First-principles data

r2SCAN+U gives BaFe2O4 (Cmc21) a V/N of 15.6 Å^3/atom. Experimentally, it has a volume of 15.47 Å³/atom (diffraction).